ordered Sn₀.₂Ge₀.₈Te in Cm, +1% uniaxial strain parallel to [100]
functional: LDA
calculated band gap: 0.4 eV

Rb2AlGaS4 in C2
functional: HSE
remark: doubtful: the cell may not be fully relaxed
calculated band gap: 4.1 eV

CrRh₄NiAl₂ intermetallic in P4/mmm
functional: BEEF-vdW
calculated band gap: 0.0 eV

CdSn2O2Cl2 in C2/m
functional: r²SCAN+rVV10
calculated band gap: 2.4 eV

strontium superoxide in C2/c, under +3.6% shear between [100] and [010]
functional: LDA
calculated band gap: 0.0 eV

molybdenum titanium hafnium nitride (Mo₂Ti₃Hf₂N₇) in R3m, at the lattice parameters of Cr₂Ti₃Hf₂N₇
functional: BEEF-vdW
calculated band gap: 0.0 eV

Ca₂Ge₃O₈ in C2/m
functional: DD-RSH-CAM
calculated band gap: 6.9 eV

C52H32N6 in P-1
functional: vdW-DF3-opt1
remark: doubtful: the cell isn't fully relaxed
calculated band gap: 1.3 eV

cesium osmium bromide (CsOsBr₆) in R3̄m
functional: HSE
calculated band gap: 1.3 eV

Ba2NiPtRu2Ge4 in P-4m2
functional: r²SCAN
calculated band gap: 0.0 eV

lanthanum yttrium oxide in Imma, biaxially strained by +2% in the (100) plane
functional: DD-r²SCANH
calculated band gap: 5.8 eV

CsLiZnTe2 in I-4m2
functional: DD-RSH-CAM
calculated band gap: 3.0 eV

titanium germanide (Ti₃Ge) in Pm3̄n
functional: SCAN
calculated band gap: 0.0 eV

Ta₃Cr₇FeAl intermetallic in P3m1
functional: HSE
calculated band gap: 0.0 eV

ordered ZnSe₀.₂Te₀.₈ in I4̄, at the lattice parameters of Zn₅STe₄
functional: GGA-PBEsol
calculated band gap: 1.3 eV

rubidium tetrafluoromanganate(II) in Fmmm
functional: mBJ
calculated band gap: 5.2 eV

lanthanum tungsten oxide (La₂WO₆) in Pmn2₁, biaxially strained by -1.5% in the (001) plane
functional: HSE
calculated band gap: 4.4 eV

MgHg4Zn2Te7 in Imm2
functional: vdW-DF2
calculated band gap: 0.0 eV

post-perovskite ferric oxide in Cmcm
functional: PBEsol+DMFT
calculated band gap: 3.5 eV
experiment: Fe2O3 (hematite, R-3c): band gap = 2.2 eV

A15 triniobium aluminide in Pm3̄n
functional: AM05
calculated band gap: 0.0 eV
experiment: band gap = 0 eV (a metal, no gap)

tantalum rhenium silicide (Ta₃Re₄Si) in Pmmm
functional: HSE
calculated band gap: 0.0 eV

nickel germanide in C2/m
functional: BEEF-vdW
calculated band gap: 0.0 eV

CrSe₄Te₂W₂ in P3m1, biaxially strained by +1.5% in the (0001) plane
functional: r²SCAN
calculated band gap: 0.7 eV

YFe2C2 in I4/mmm, on the lattice of LaFe2C2
functional: optPBE-vdW
calculated band gap: 0.0 eV

ClISn in Pnma, -0.5% uniaxial strain parallel to [010]
functional: r²SCAN+rVV10
calculated band gap: 2.7 eV

2H-tungsten disulfide in P6₃/mmc
functional: LDA
calculated band gap: 1.0 eV
experiment: band gap = 1.35 eV (indirect, bulk)

C₁₀H₄P₂S₂ in P2₁/c
functional: HSE06+D3(BJ)
calculated band gap: 0.0 eV

FeSi-type AlPt, -2.4% uniaxial strain parallel to [001]
functional: SCAN
calculated band gap: 0.0 eV
experiment: unstrained AlPt (P213): band gap = 0 eV (a metal, no gap)

SSb₂Se₂ in R3m
functional: HSE06+D3(BJ)
calculated band gap: 0.7 eV
experiment: SSb2Se2 (alloy, Pnma): band gap = 1.25 eV (nanostructure, optical absorption)

Ta₂Mo₅ intermetallic in C2/m
functional: HSE
calculated band gap: 0.0 eV

TiCu₄ intermetallic in I4/m, biaxially strained by +3% in the (001) plane
functional: mBEEF
calculated band gap: 0.0 eV

scheelite strontium tungstate in I4₁/a
functional: M05
calculated band gap: 7.2 eV